With PBE, we obtain for titanium mononitride (TiN) in P6_3/mmc a cell volume per atom of 9.6 A^3/atom. Measurements on TiN (Fm-3m) find a volume of 9.51 Å³/atom (diffraction).
Calculations on Mg4H2O5 in P-3m1 (+1% [1-100] uniaxial strain) with optB88-vdW yield a calculated band gap Eg of 4.46 eV.
With LDA, we obtain for gallium aluminum oxide (GaAlO3) in R3c (biaxial ε∥ = +1%, (0001) plane) a calculated band gap Eg of 4.00 eV. In the lab, GaAlO3 (alloy, R-3c) shows a band gap of 6.45 eV (film, XPS energy-loss onset).
Calculations on niobium chromium nitride (Nb4CrN5) in R-3m with LDA yield a density of 8.296 g cm⁻³, an average nearest-neighbour interatomic distance of 2.133 angstrom, a cell parameter a of 3.054 angstrom, a cell length c of 36.71 angstrom and an average Cr-site bond length (6 nearest neighbors) of 2.048 angstrom.
Calculations on ordered Sc0.5In0.5N in P3m1 with LDA (remark: doubtful) yield an orientationally averaged effective hole mass (harmonic average) of 0.647 m0.
Calculations on ordered Mg0.75Zn0.25O in C2/m with rigid-ion Morse (force field) yield an isotropic shear modulus μ (Hill approximation) of 103.6 GPa and an E_Hill of 259.2 GPa.
With r²SCAN, we obtain for L10 MnNi in P4/mmm (at 9 GPa) (remark: doubtful: the run may have ended in a false, metastable or unconverged electronic or spin state) a cell volume per atom of 11.4 A^3/atom. Experiment gives MnNi (P4/mmm) at ambient pressure a volume of 11.89 Å³/atom (diffraction).
With PBE, we obtain for ordered Ga0.5Al0.5Sb in R3m (-1.5% [11-20] uniaxial strain) an electron effective mass m* of 0.04 m0.
With PBE, we obtain for C15 Laves phase BaPd2 in Fd-3m a cell volume per atom of 22.3 A^3/atom.
With HSE03, we obtain for a sheet of GaBCO a calculated band gap Eg of 2.51 eV.
With AM05, we obtain for rubidium thallium tin fluoride (RbTlSnF6) in P3m1 (remark: doubtful) an orientationally averaged effective hole mass (harmonic average) of 3.106 m0.
Calculations on 2H-Si0.5Ge0.5 with MS2 (remark: doubtful: it includes the strain energy of another functional's geometry) yield an E_form of 0.06 eV atom⁻¹.
With SevenNet-l3i5 (machine-learned potential), we obtain for LuCoGa5 intermetallic in P4/mmm (-3% [001] uniaxial strain) an energy difference ΔE with respect to the unstrained lattice of 4.435 meV atom⁻¹ and a uniaxial stress (tension positive) of -2.750 GPa.
With PBEsol, we obtain for Cd2PbGeAs4 in I-4 a cell volume per atom of 27.2 A^3/atom.
Calculations on Ni8SiGe7 in Pm (+2.4% biaxial strain in the (001) plane) with PBEsol yield a cell parameter a of 5.446 angstrom, a unit cell dimension b of 3.498 angstrom, a cell length c of 11.11 angstrom, a density of 7.896 g cm⁻³, an average nearest-neighbour interatomic distance of 2.334 angstrom and a shortest center-to-vertex distance in the Ni coordination polyhedron of 2.280 angstrom.
With GFN1-xTB (tight binding), we obtain for AlB5N6 in Amm2 (remark: doubtful: it relaxed to a cell whose proportions differ from the given one's by over 8%) a calculated minimum direct band gap of 1.800 eV.
With PBEsol, we obtain for CoNiGeSi in Pmmm a cell parameter a of 2.815 angstrom, a unit cell dimension b of 4.036 angstrom, a cell length c of 4.040 angstrom, a density of 7.898 g cm⁻³, an average nearest-neighbour interatomic distance of 2.460 angstrom and a shortest center-to-vertex distance in the Ge coordination polyhedron of 2.460 angstrom.
With rev-vdW-DF2, we obtain for Sc2Ge2S5 in P-3m1 a cell volume per atom of 20.7 A^3/atom.
Calculations on Mn2CoNi2 in I4mm with PBEsol (remark: doubtful) yield a magnetic moment per atom of 0.42 Bohr magnetons per atom.
Calculations on anti-CdCl2-type Cs2O in R-3m (-1% biaxial strain in the (0001) plane) with PBEsol yield a lowest q = 0 optical phonon frequency ν_opt (minus sign if imaginary) of 51.00 1/cm, an orientationally averaged electronic relative permittivity εr,∞ of 4.712 and a long-wavelength index of refraction (isotropic average) of 2.171.
Calculations on rock-salt zirconium mononitride in Fm-3m with LAK yield an elastic tensor component C44 of 124.1 GPa, a ν_VRH of 0.246, a polycrystalline P-wave velocity of 8.004 km s⁻¹, a S-wave velocity of the polycrystalline material of 4.644 km s⁻¹ and a Debye temperature from elastic constants of 662.9 K. In the lab, it shows a C44 of 138 GPa (295 K, neutron scattering), a Poisson's ratio of 0.25 and a Debye temperature of 515 K (calorimetric).
Calculations on molybdenum platinum sulfide (MoPtS4) in P-3m1 with rVV10 (remark: doubtful: it includes the strain energy of another functional's geometry) yield an E_form of -0.37 eV atom⁻¹.
With PBE, we obtain for potassium tantalum niobium oxide (K2TaNbO6) in P4mm (+1.6% equibiaxial strain in (001), other strain components zero) an energy difference ΔE with respect to the unstrained lattice of 8.530 meV atom⁻¹ and a direction-averaged in-plane stress σip (positive for tension) of 6.568 GPa.
With PBEsol, we obtain for manganese(II) selenide (MnSe) in R-3m (+1.5% equibiaxial strain in (0001), other strain components zero) a maximum spin magnetic moment on a single atom of 4.124 μ_B.